compound & symmetry & system & measured & method & remark & largest atomic spin magnetic moment [Bohr magnetons] \\
\hline
Ba2LaRuO6 & P-1 & at 8 GPa & Ba2LaRuO6 (P-1) at ambient pressure: ordered moment = 1.96 μB (powder, for Ru, neutron diffraction) & AM05 & not the ground state & 1.922 \\